compound; space group; case; method; remark; result; measured
IrCo3GeSi3; R3; -; PET-OMat-S (machine-learned potential); -; volume 12.0 A^3/atom; -
AuLiSi2; P-6m2; -; LDA; without LO-TO splitting; highest phonon wavenumber at q = 0 (without LO–TO splitting) 666 cm^-1; -
Ti3NiRh2; P4/mmm; -; r²SCAN; without LO-TO splitting; highest phonon wavenumber at q = 0 (without LO–TO splitting) 265 cm^-1; -
Tl2SeI4; I4/mmm; -; optB88-vdW; -; effective mass of electrons 0.43 m_e; -
NaC2O2; C2/m; -; evGW0@r2SCAN; -; calculated energy band gap 5.29 eV; -
CuLaO2; P63/mmc; -; HISS; -; "calculated E_g (direct) 4.484 eV; isotropic shear modulus μ (Hill approximation) 30.74 GPa; VRH-averaged elastic modulus E 84.48 GPa; elastic constant C11 172.4 GPa; elastic constant C12 70.95 GPa; elastic constant C13 77.15 GPa"; -
ZrSe2I2; C2/m; -; r2SCAN+D3(BJ); -; hole conductivity effective mass (directional harmonic mean) 1.547 m_e; -
Si; Ia-3; +1% biaxial strain in the (110) plane; r²SCAN; "metallic, and in good metals electrons carry most of the heat; the lattice part leaves out scattering by electrons, so may be too high"; "κ_l,avg (300 K) 36.38 W m-1 K-1; orientation-averaged phonon thermal conductivity at 300 K for isotopically pure material 37.63 W m-1 K-1"; unstrained Si (Ia-3): thermal conductivity 20 W/(m K) (polycrystal, 300 K, measured total)
Al5Ru3; P2/m; -; GGA-PBEsol; -; "lowest ω_opt(Γ) (< 0 if imaginary) 63.83 cm^-1; electron-phonon coupling constant λ 0.394; electronic mean free path ℓ at 300 K 5.418 nm"; -
LaScGa2; P4/mmm; -1% uniaxial strain along [001]; GGA-PBEsol; -; lowest ω_opt(Γ) (< 0 if imaginary) 89.62 cm^-1; -
Co3Fe5; R32; -; r²SCAN; -; calculated energy band gap 0.00 eV; -
LiPd2Pt; P4/mmm; -; GGA-PBEsol; without LO-TO splitting; highest phonon wavenumber at q = 0 (without LO–TO splitting) 374 cm^-1; -
BiSbOS2; Ima2; -; HSE06; doubtful: it includes the strain energy of another functional's geometry; enthalpy of formation -0.49 eV atom⁻¹; -
InLa3Ag2; P4/mmm; -; r2SCAN+rVV10; -; volume 28.3 A^3/atom; -
ordered InP0.2As0.8; I-4m2; -; GFN1-xTB (tight binding); -; volume 27.8 A^3/atom; -
WSiO4; I41md; on the lattice of RuWO4; AM05; -; mean density of states in a window of roughly ±0.4 eV centred on E_F 0.604 states/eV per atom; -
MnNi3Ga2; P-3m1; +1.5% biaxial strain in the (0001) plane, other dimensions held; LDA; -; magnetic moment per atom 0.66 μ_B/atom; -
GaCdCaSr; F-43m; -; SevenNet-0 (machine-learned potential); -; lowest ω_opt(Γ) (< 0 if imaginary) 46.95 cm^-1; -
In2Te; C2/m; -; HLE17; -; mean density of states in a window of roughly ±0.2 eV centred on E_F 0.344 states/eV per atom; -
SnSrSSe; P4/mmm; -; MS0; -; volume 27.9 A^3/atom; -
Ag4PdY; R3m; -; LDA (VWN); -; mean density of states in a window of roughly ±0.2 eV centred on E_F 0.540 states/eV per atom; -
CuCsC2; P4/mmm; -; HSE06; -; enthalpy of formation 0.23 eV atom⁻¹; -
SnSc2ZnN4; I-4; -; r²SCAN; -; effective mass of electrons 0.52 m_e; -
LaCsS2; R-3m; -; r2SCAN50; -; calculated E_g (direct) 5.976 eV; -
Au2Hf; I4/mmm; on the lattice of TiAu2; HSE06; -; "mean density of states in a window of roughly ±0.2 eV centred on E_F 0.297 states/eV per atom; Fermi velocity averaged over the Fermi surface 3.307 10⁵ m/s"; -
CuRhMg4; I422; -; MACE-MPA-0 (machine-learned potential); without LO-TO splitting; highest phonon wavenumber at q = 0 (without LO–TO splitting) 263 cm^-1; -
CaAg2Cl4; C2/m; -; r²SCAN; -; volume 25.9 A^3/atom; -
Ta2Co; I4/mcm; -; HSE06; -; mean density of states in a window of roughly ±0.2 eV centred on E_F 0.675 states/eV per atom; -
SrBaGe; F-43m; -; PET-MAD-S 1.6+D3(BJ) (machine-learned potential); -; enthalpy of formation -0.66 eV atom⁻¹; -
Ga3RhCa; I4mm; -; GGA-PBEsol; -; volume 18.8 A^3/atom; -
InRbSbH; P3m1; -; HLE17; doubtful; hole conductivity effective mass (directional harmonic mean) 0.175 m_e; -
SnHf2; Cmmm; -1% biaxial strain in the (100) plane; r²SCAN; -; lowest ω_opt(Γ) (< 0 if imaginary) 87.26 cm^-1; -